* Li2TlInCl6 (lithium thallium indium chloride) (space group R-3): r2SCAN+rVV10 volume 26 Å³/atom
* Nb6FePd (space group I4/mmm): r2SCAN volume 17 Å³/atom
* Li3YSc2Se6 (lithium yttrium scandium selenide) (space group C2/m): r2SCAN volume 22 Å³/atom
* MgNi2Cu (space group I4/mmm): r2SCAN volume 12 Å³/atom
* La4Pt2Ga5 intermetallic (space group P2/m): r2SCAN volume 24 Å³/atom
* DyCo4B4 (dysprosium cobalt boride) (space group P4_2/nmc): r2SCAN volume 10 Å³/atom
* Tm2CoIn8 intermetallic (space group P4/mmm): r2SCAN volume 22 Å³/atom
* Li3Y2TiS6 (space group C2/m): r2SCAN volume 19 Å³/atom
* ScHfGaGe3 (scandium hafnium gallium germanide) (space group Amm2): r2SCAN volume 18 Å³/atom
* CsBrF2 (space group Pnma): r2SCAN volume 27 Å³/atom
* Pb2Y2O7 (lead yttrium oxide) (space group Fd-3m): r2SCAN volume 14 Å³/atom
* Lu4Hf3O12 (lutetium hafnium oxide) (space group P-1): r2SCAN volume 13 Å³/atom
* Pd2RuTe2 (palladium ruthenium telluride) (space group Ibam): r2SCAN volume 20 Å³/atom
* Na3Tl2InI6 (sodium thallium indium iodide) (space group C2/m): r2SCAN+rVV10 volume 37 Å³/atom
* Sc2TiAgN (scandium titanium silver nitride) (space group P4/mmm): r2SCAN volume 16 Å³/atom
* At3Na7O2 (space group I4/mmm): r2SCAN volume 24 Å³/atom
* Sc6Ni2Ag (space group Immm): r2SCAN volume 20 Å³/atom
* TlBi2NpO8 (space group C2/m): r2SCAN volume 16 Å³/atom
* ErMoO4Br (space group P-1): r2SCAN volume 17 Å³/atom
* Sc4PdTe (scandium palladium telluride) (space group Pnma): r2SCAN volume 22 Å³/atom
* BiSbO4 (bismuth antimonate) (space group Cmcm): r2SCAN volume 14 Å³/atom [experiment: BiSbO4 (C2/c): volume 12.86 Å³/atom (293 K, diffraction)]
* Fr2FeF6 (francium iron fluoride) (space group I4/mmm): r2SCAN+U volume 21 Å³/atom
* RbLiCrCl6 (space group C2): r2SCAN+U+rVV10 volume 27 Å³/atom
* Rh2InTe (rhodium indium telluride) (space group P2_1/c): r2SCAN volume 19 Å³/atom
* Ba5CaMg3 intermetallic (space group P6_3/mcm): r2SCAN volume 47 Å³/atom
* CaY3Mg6 (space group P21/m): r2SCAN volume 27 Å³/atom
* B4CeCr3O12 (space group R32): r2SCAN+U volume 10 Å³/atom
* Ba2AgBi2 intermetallic (space group C2/m): r2SCAN+rVV10 volume 36 Å³/atom
* S3SeZr2 (space group Pmn2_1): r2SCAN+rVV10 volume 24 Å³/atom
* Ca8NiAu2 intermetallic (space group C2/m): r2SCAN volume 34 Å³/atom
* Nb7Fe3B8 (niobium iron boride) (space group P6/mmm): r2SCAN volume 11 Å³/atom [experiment: volume 11.01 Å³/atom (295 K, diffraction)]
* Mg2CoIrP2 (magnesium cobalt iridium phosphide) (space group Ibam): r2SCAN volume 15 Å³/atom